{"compound": "monoclinic Mo2WTa", "space_group": "P2/m, No. 10", "system": "(001) in-plane biaxial strain of -2%", "method": "r2SCAN", "lattice constant a [Å]": 2.719, "lattice constant b [Å]": 4.400, "lattice constant c [Å]": 5.391, "density [g/cm³]": 14.52, "mean distance to the nearest neighbour [Å]": 2.713, "shortest distance from Mo to its first shell of neighbours [Å]": 2.711}
{"compound": "rhombohedral Ni3CoSi4", "space_group": "R3, No. 146", "system": "+2% uniaxial deformation along [0001]", "method": "PBEsol", "lattice constant a [Å]": 6.252, "lattice constant c [Å]": 7.799, "density [g/cm³]": 6.554, "mean distance to the nearest neighbour [Å]": 2.334, "shortest distance from Co to its first shell of neighbours [Å]": 2.334, "longest distance from Co to its first shell of neighbours [Å]": 2.416}
{"compound": "orthorhombic Ni2CoSi6", "space_group": "Immm, No. 71", "method": "PBEsol", "lattice constant a [Å]": 3.779, "lattice constant b [Å]": 5.349, "lattice constant c [Å]": 11.32, "density [g/cm³]": 5.005, "mean distance to the nearest neighbour [Å]": 2.302, "shortest distance from Co to its first shell of neighbours [Å]": 2.294}
{"compound": "ZrSnSe4", "space_group": "P3m1", "system": "at 1.5 GPa", "method": "PBE+D3(BJ)", "lattice constant a [Å]": 3.750, "lattice constant c [Å]": 11.88, "density [g/cm³]": 6.031, "mean distance to the nearest neighbour [Å]": 2.689, "mean distance from the Zr site to its 6 nearest neighbours [Å]": 2.681}
{"compound": "orthorhombic SnMo3S8", "space_group": "Pmm2, No. 25", "system": "(010) in-plane biaxial strain of -1.2%", "method": "PBE+D3(BJ)", "lattice constant a [Å]": 3.186, "lattice constant b [Å]": 11.97, "lattice constant c [Å]": 5.725, "density [g/cm³]": 5.042, "mean distance to the nearest neighbour [Å]": 2.418, "shortest distance from Mo to its first shell of neighbours [Å]": 2.395}
{"compound": "orthorhombic GeSi3O8", "space_group": "Pmmm, No. 47", "system": "external pressure of 10 GPa", "method": "PBEsol", "lattice constant a [Å]": 2.715, "lattice constant b [Å]": 5.925, "lattice constant c [Å]": 5.950, "density [g/cm³]": 4.942, "mean distance to the nearest neighbour [Å]": 1.770, "shortest distance from Ge to its first shell of neighbours [Å]": 1.823}
{"compound": "tetragonal magnesia (MgO)", "space_group": "P42/mnm, No. 136", "system": "+2% uniaxial deformation along [001]", "method": "PBEsol", "lattice constant a [Å]": 5.455, "lattice constant c [Å]": 3.340, "density [g/cm³]": 2.693, "mean distance to the nearest neighbour [Å]": 1.961, "shortest distance from Mg to its first shell of neighbours [Å]": 1.961, "longest distance from Mg to its first shell of neighbours [Å]": 2.001, "measured": "unstrained MgO (periclase, Fm-3m): density = 3.584 g/cm³ (single crystal, 298 K)"}
{"compound": "NaMgHBr2", "space_group": "Pmmm", "system": "at 1.5 GPa", "method": "PBEsol", "lattice constant a [Å]": 3.660, "lattice constant b [Å]": 3.701, "lattice constant c [Å]": 7.349, "density [g/cm³]": 3.471, "mean distance to the nearest neighbour [Å]": 2.435, "shortest distance from H to its first shell of neighbours [Å]": 1.830}
{"compound": "monoclinic ruthenium(VIII) oxide (RuO4)", "space_group": "C2/c, No. 15", "system": "+1.6% uniaxial deformation along [001]", "method": "r2SCAN+D3(BJ)", "lattice constant a [Å]": 9.132, "lattice constant b [Å]": 4.299, "lattice constant c [Å]": 8.404, "density [g/cm³]": 3.735, "mean distance to the nearest neighbour [Å]": 1.688, "shortest distance from O to its first shell of neighbours [Å]": 1.688, "measured": "unstrained RuO4 (monoclinic, C2/c): density = 3.29 g/cm³ (298 K)"}
{"compound": "trigonal Sb4TeSe", "space_group": "P-3m1, No. 164", "system": "+0.75% uniaxial deformation along [0001]", "method": "PBEsol", "lattice constant a [Å]": 4.154, "lattice constant c [Å]": 23.13, "density [g/cm³]": 6.662, "mean distance to the nearest neighbour [Å]": 2.930, "shortest distance from Se to its first shell of neighbours [Å]": 2.909, "longest distance from Se to its first shell of neighbours [Å]": 3.161}
{"compound": "trigonal SiAsI", "space_group": "P3m1, No. 156", "method": "rev-vdW-DF2", "lattice constant a [Å]": 3.752, "lattice constant c [Å]": 6.269, "density [g/cm³]": 4.995, "mean distance to the nearest neighbour [Å]": 2.632}
{"compound": "tetragonal Zn3AuNi3Pt", "space_group": "P-4m2, No. 115", "method": "PBE", "lattice constant a [Å]": 3.768, "lattice constant c [Å]": 7.551, "density [g/cm³]": 11.84, "mean distance to the nearest neighbour [Å]": 2.654, "shortest distance from Pt to its first shell of neighbours [Å]": 2.664, "longest distance from Pt to its first shell of neighbours [Å]": 2.687}
{"compound": "trigonal V3WN4", "space_group": "P-3m1, No. 164", "method": "PBEsol", "lattice constant a [Å]": 2.749, "lattice constant c [Å]": 10.76, "density [g/cm³]": 9.258, "mean distance to the nearest neighbour [Å]": 2.064}
{"compound": "orthorhombic Ti2HfPb3O9", "space_group": "Cmmm, No. 65", "system": "external pressure of 2 GPa", "method": "r2SCAN", "lattice constant a [Å]": 5.635, "lattice constant b [Å]": 16.89, "lattice constant c [Å]": 4.006, "density [g/cm³]": 9.054, "mean distance to the nearest neighbour [Å]": 2.094, "shortest distance from O to its first shell of neighbours [Å]": 1.911}
{"compound": "orthorhombic BST50 (BaSrTi2O6)", "space_group": "Imm2, No. 44", "method": "PBEsol", "lattice constant a [Å]": 5.595, "lattice constant b [Å]": 7.864, "lattice constant c [Å]": 5.609, "density [g/cm³]": 5.607, "mean distance to the nearest neighbour [Å]": 2.068}
{"compound": "wurtzite gallium(III) phosphide", "space_group": "P63mc, No. 186", "method": "PBEsol", "lattice constant a [Å]": 3.831, "lattice constant c [Å]": 6.315, "density [g/cm³]": 4.167, "mean distance to the nearest neighbour [Å]": 2.351, "shortest distance from Ga to its first shell of neighbours [Å]": 2.351, "longest distance from Ga to its first shell of neighbours [Å]": 2.361, "measured": "GaP (P63mc): a = 3.839, c = 6.34 Å (nanostructure, powder X-ray diffraction); GaP (cubic, F-43m): density = 4.138 g/cm³ (300 K)"}